Calculations on MgCo3Ga2 (P4/mmm) with r²SCAN yield a largest local spin moment inside an integration sphere of 1.10 μB.
With r2SCAN+rVV10, we obtain for monoclinic Br6KRb2Y (P21/c) a centroid of the occupied Br 4p PDOS (E_VBM = 0) of -0.79 eV.
With r²SCAN, we obtain for Ni2Pd2Pt (Immm) a per-atom electron population of the occupied Ni(3d) states of 8.7, an E_F-referenced center of mass of the occupied Ni 3d partial DOS of -2.00 eV, a per-atom electron population of the occupied Pd(4d) states of 9.3, an E_F-referenced center of mass of the occupied Pd 4d partial DOS of -2.99 eV, a per-atom electron population of the occupied Pt(5d) states of 9.0 and an E_F-referenced center of mass of the occupied Pt 5d partial DOS of -3.71 eV.
With r²SCAN, we obtain for orthorhombic Ni6SbW (Pmm2) a NN Ni–Ni separation of 2.47 angstrom, a closest W–Ni contact distance of 2.53 angstrom and a closest Ni–Sb contact distance of 2.56 angstrom.
Calculations on monoclinic AgAsGe2O6 (C2/c) with HSE06 yield a theoretical direct gap E_g^dir of 4.02 eV and a theoretical E_g^SOC of 3.82 eV.
With r²SCAN, we obtain for cubic InMgSrY (F-43m) a per-atom electron population of the occupied Y(4d) states of 2.2, an E_F-referenced center of mass of the occupied Y 4d partial DOS of -1.49 eV, a per-atom electron population of the occupied In(5s) states of 1.4, an E_F-referenced center of mass of the occupied In 5s partial DOS of -5.53 eV, a per-atom electron population of the occupied In(5p) states of 3.2 and an E_F-referenced center of mass of the occupied In 5p partial DOS of -1.60 eV.
Calculations on trigonal GeI6Mg2 (P-31m) with r2SCAN+rVV10 yield an average Bader charge of Mg of 1.68 e, an average Bader charge of Ge of 0.76 e and an average Bader charge of I of -0.68 e.
With r²SCAN, we obtain for monoclinic F7NbRb2 (C2/c) an energy above hull (E_hull) of 25 meV per atom, a cohesion energy of 4.76 eV per atom and a D_calc of 3.85 g/cc.
With r²SCAN, we obtain for rhombohedral BrF6Na (R-3) an electron effective mass in the ab plane of 12 m_e and a conduction-band effective mass along c of 7.3 m_e.
With r2SCAN+rVV10, we obtain for triclinic C28H26N2Te2 (P-1) an average Bader charge of C of -0.04 e, an average Bader charge of H of 0.04 e, an average Bader charge of N of -0.61 e and an average Bader charge of Te of 0.73 e.
With r²SCAN, we obtain for orthorhombic Ba4O10PdTi2 (Cmce) a theoretical bandgap of 2.31 eV.
Calculations on tetragonal In6Pt4Sr (I-42m) with r²SCAN yield an imaginary dielectric function ε_2 (interband only) at 0.5 eV of 14, an imaginary dielectric function ε_2 (interband only) at 0.75 eV of 11, an imaginary dielectric function ε_2 (interband only) at 1 eV of 9.7, an imaginary dielectric function ε_2 (interband only) at 1.25 eV of 9.5, an imaginary dielectric function ε_2 (interband only) at 1.5 eV of 17 and an imaginary dielectric function ε_2 (interband only) at 2 eV of 20.
With r2SCAN+rVV10, we obtain for monoclinic C8H20AuClN4O2 (C2/c) a VB1–VB2 splitting of 0.00 eV.
Calculations on monoclinic KMo5O13 (P21) with r2SCAN+U yield a mean atomic volume of 13.3 A^3/atom. In experiments on KMo5O13 (Cmcm), the volume is 13.10 Å³/atom (293 K, diffraction).
With r2SCAN+rVV10, we obtain for orthorhombic Cl7OSTa (Pnma) a mean atomic volume of 25.4 A^3/atom.
With r²SCAN, we obtain for orthorhombic AlCu6Zn5 (Cmmm) a reflectance (λ = 450 nm) of 51 %, a reflectance (λ = 550 nm) of 26 %, a reflectance (λ = 633 nm) of 88 % and a reflectance (λ = 650 nm) of 91 %.
With r²SCAN, we obtain for orthorhombic S5Sm2Zr (Pnma) an electron effective mass along the b axis of 0.49 m_e, a conduction-band effective mass along c of 0.89 m_e and an electron m* (∥ a) of 0.96 m_e.
With r²SCAN, we obtain for monoclinic Ag4Ba3Pt2 (C2/m) a CIELAB lightness L* of 71, an a* of 2, a b* value of 2 and a C*_ab of 2.
Calculations on Cs2LaCeSe4 (P-3m1) with r2SCAN+rVV10 yield a magnitude of the La quadrupole coupling constant of 20.4 MHz and a highest ν_NQR(La) of 4.37 MHz.
Calculations on monoclinic Ga3Pt2Sr4 (C2/m) with r²SCAN yield a g(E_F) of 0.38 per eV per atom.
With r2SCAN+rVV10, we obtain for monoclinic Te6Tl2UY2 (C2/m) an energy above hull (E_hull) of 40 meV per atom, a cohesion energy of 4.28 eV per atom, a D_calc of 6.53 g/cc and an E_form (SOC) of -1.121 eV per atom.
Calculations on triclinic FeN2Sr2 (P-1) with r²SCAN yield an electron band mass of 3.00 m_e.
With r²SCAN, we obtain for cubic Al2Se4Zn (Fd-3m) a bulk modulus B of 75.8 GPa. Measurements on Al2Se4Zn (defect chalcopyrite, I-4) find a bulk modulus of 43.7 GPa (second-order Birch-Murnaghan fit, high-pressure X-ray diffraction).
With r²SCAN, we obtain for tetragonal Al5Ni4V (P4/mmm) a compression modulus of 155 GPa.